At the DSH level, Zn$_2$HgMgS$_4$ (I$\bar{4}$2m) shows a calculated energy band gap of 3.10 eV.

When unstrained AuNb3 (Pm-3n) is measured, the band gap is 0 eV (a metal, no gap). At the HSE06 hybrid DFT level, AuNb$_3$ (P4/nmm) (constrained to the Nb$_3$Cu lattice) shows a calculated energy band gap of 0.00 eV.

At the SCAN level, SnCoNi$_2$ (F$\bar{4}$3m) shows a calculated energy band gap of 0.00 eV.

As measured, unstrained Ti3C2Si (P63/mmc) has a band gap of 0 eV (a metal, no gap). According to GGA-PBEsol, Ti3C2Si (P63/mmc) (+3% biaxial strain in the (10-10) plane) has a calculated energy band gap of 0.00 eV.

At the optB88-vdW level, FeBiO$_3$ (P4mm) shows a calculated energy band gap of 0.54 eV.

At the HSE06 hybrid DFT level, AlInSrF$_6$ (P312) shows a calculated energy band gap of 5.02 eV.

At the GGA-PBEsol level, NdAlSi2 (P-3m1) (+0.8% biaxial strain in the (0001) plane) shows a calculated energy band gap of 0.00 eV.

At the r2SCAN meta-GGA level, InSbF$_6$ (C2/m) ([100] axis strained by +3%, remaining dimensions unchanged) shows a calculated energy band gap of 3.32 eV.

At the rVV10 level, C$_4$H$_4$GaI$_3$N$_2$ (P$\bar{1}$) (biaxially strained by -1.2% in the (010) plane) shows a calculated energy band gap of 2.05 eV.

According to HSE12s, ScInN$_2$ (P3m1) has a calculated energy band gap of 1.87 eV.

According to DFT-LDA, CuPd$_2$Pt$_3$ (P$\bar{3}$m1) (pressure: 6 GPa) has a calculated energy band gap of 0.00 eV.

At the GGA-PBEsol level, Nb$_3$CN$_2$ (Immm) shows a calculated energy band gap of 0.00 eV.

According to HSE06 hybrid DFT, AlGa$_6$PSb$_6$ (Imm2) (biaxially strained by -1% in the (001) plane) has a calculated energy band gap of 0.94 eV.

At the HSE06 hybrid DFT level, Sn$_3$TiS$_7$Se (R3m) ([0001] axis strained by +2%, remaining dimensions unchanged) shows a calculated energy band gap of 1.31 eV.

At the HSE06 hybrid DFT level, AlBN$_2$ (R3m) shows a calculated energy band gap of 4.47 eV.

At the rev-vdW-DF2 level, Hf2Ta2S5Se3 (P3m1) shows a calculated energy band gap of 0.00 eV.

According to GGA-PBEsol, NbW$_5$ (P4/mmm) has a calculated energy band gap of 0.00 eV.

At the HSE06@PBE level, RbGaHf2O6 (P4/mmm) (at 10 GPa) shows a calculated energy band gap of 3.41 eV.

According to HSE06 hybrid DFT, Al$_3$CuNi$_2$ (P3m1) (constrained to the Ni$_2$AgAl$_3$ lattice) has a calculated energy band gap of 0.00 eV.

According to HSE06 hybrid DFT, Pb$_7$Se$_3$Te$_4$ (R$\bar{3}$m) (uniaxial [0001] strain of -0.8%) has a calculated energy band gap of 1.01 eV.

According to HSE06 hybrid DFT, Fe$_3$MnB$_4$ (C2/c) has a calculated energy band gap of 0.00 eV.

At the HSE06 hybrid DFT level, SnCdAg$_2$Se$_3$Te (Ama2) shows a calculated energy band gap of 0.00 eV.

At the HSE06 hybrid DFT level, BaAg2Ga3 (P6/mmm) shows a calculated energy band gap of 0.00 eV.

According to DD-RSH-CAM, C$_7$H$_6$N$_4$O (P$\bar{1}$) has a calculated energy band gap of 4.93 eV.